Simulation summary

formula, space group, functional, result, experimental value
MnCuKS₂, "Imma, no. 74", PBE, largest atomic moment 3.30 μB; magnetisation 0.00 T; lead of parallel spins over the best other order -547 meV per magnetic atom, -
PbNaIF₂, "Cmcm, no. 63", HSE06+D3, formation energy -2.08 eV/atom, -
IrY₂Ge₄, "Amm2, no. 38", r2SCAN, net magnetic moment 0.00 μB/atom, -
Mg2AlTaO6, R3, r2SCAN, bulk modulus 178 GPa, -
CoTeO₄, "Pnc2, no. 30", r2SCAN+rVV10, net magnetic moment 0.00 μB/atom, -
Au₂AgI₃, "P4̄2₁m, no. 113", r2SCAN+rVV10, formation energy -0.10 eV/atom, -
Ta₃HfGdC₅, "R3m, no. 160", r2SCAN, shear modulus 197.9 GPa; Young's modulus 476 GPa, -
Cs2WBr6, P4/mmm, r2SCAN+rVV10, largest atomic moment 1.24 μB; magnetisation 0.00 T; size of the spin polarisation at Fermi level 0.0 %; lead of parallel spins over the best other order -14 meV per magnetic atom, -
NiMgP, "I4₁md, no. 109", r2SCAN, formation energy -0.60 eV/atom, -
Cs3Sb, P63/m, r2SCAN+rVV10, volume 58.4 Å³/atom, -
CoTiAs, "Pnma, no. 62", r2SCAN+rVV10, volume 13.2 Å³/atom, -
RhPt2Al2, I4/mmm, r2SCAN, energy above competing phases 31 meV/atom; states at Fermi level 0.21 per eV per atom, -
U₃BC₃, "P4/nmm, no. 129", PBE, formation energy -0.26 eV/atom, -
La2AlMoO6, R-3, r2SCAN, net magnetic moment 0.00 μB/atom, -
MnCuSb, F-43m, r2SCAN+rVV10, density 7.18 g/cm³; energy above competing phases 38 meV/atom; cohesive energy 3.58 eV/atom; states at Fermi level 0.07 per eV per atom, -
AuI₂Br, "P1̄, no. 2", r2SCAN+D4, density 6.18 g/cm³, -
Mo₂Ag₆O₇ClF₃, "P3m1, no. 156", r2SCAN, density 6.11 g/cm³; energy above competing phases -14 meV/atom; cohesive energy 4.15 eV/atom, -
Pt₂Si, "P6̄2m, no. 189", PBE, formation energy -0.62 eV/atom, "Pt2Si (I4/mmm): formation enthalpy -190 kJ/mol (298.15 K, calorimetry)"
Rh₃B₂, "P6₃/mmc, no. 194", r2SCAN, density 9.77 g/cm³; energy above competing phases -4 meV/atom; cohesive energy 6.12 eV/atom; states at Fermi level 0.42 per eV per atom, -
IrPt₅O₈, "P4̄m2, no. 115", r2SCAN, volume 12.5 Å³/atom, -
Na2GeN2, Ibam, HSE06, net magnetic moment 0.00 μB/atom, -
ThSiO₄, "I4₁/amd, no. 141", r2SCAN0, calculated least direct gap 8.31 eV; density 6.74 g/cm³; energy above competing phases -26 meV/atom, "density 6.668 g/cm³ (thorite (zircon type), 298 K, X-ray diffraction)"
Co6AsP2, Amm2, r2SCAN, net magnetic moment 0.00 μB/atom, -
CuAu-ordered AlInAs₂, "P4̄m2, no. 115", HSE06, volume 25.5 Å³/atom, -
CrAgS₂, "R3m, no. 160", HSE06, band gap by HSE06 2.04 eV, -
RhI₂Cl, "C2/c, no. 15", HSE06, calculated least direct gap 2.18 eV, -
AuCs₃O₃, "C2/m, no. 12", HSE06, formation energy -0.87 eV/atom, -
orthorhombic LiBH₄, -, r2SCAN, volume 8.6 Å³/atom, -
SnSe₂, "I4̄2d, no. 122", HSE06, calculated least direct gap 2.33 eV; density 4.56 g/cm³; energy above competing phases 19 meV/atom, "SnSe2 (P-3m1): smallest direct gap 1.62 eV (optical measurement); SnSe2 (trigonal, P-3m1): density 6.01 g/cm³"
VCs₂F₆, "I4/mmm, no. 139", r2SCAN+U, calculated band gap 1.45 eV, -
ScPbNaF₆, "C2/c, no. 15", r2SCAN, density 5.06 g/cm³; energy above competing phases 66 meV/atom; cohesive energy 4.83 eV/atom, -
spinel ZnFe2O4, Fd-3m, r2SCAN, formation energy -1.64 eV/atom, "formation enthalpy -1179.1 kJ/mol (cubic, 298 K)"